Computed values

1. rocksalt chromium nitride: PBE+D2 (remark: not the ground state; doubtful; without LO-TO splitting) highest zone-center phonon 242 cm⁻¹; vs experimental value: CrN (Fm-3m): highest zone-centre phonon = 403 cm⁻¹ (film, 300 K, far-infrared ellipsometry)
2. NaSr$_{2}$SiI in P4mm, [001] axis strained uniaxially by -1%: DFT-PBEsol (remark: without LO-TO splitting) highest zone-center phonon 292 cm⁻¹
3. Na$_{2}$PF in P3: DFT-PBEsol theoretical band gap 0.00 eV
4. ordered NiGe$_{0.5}$Si$_{0.5}$ in P2$_{1}$/m: DFT-PBEsol density of states within about 0.2 eV of the Fermi level 0.276 states/eV per atom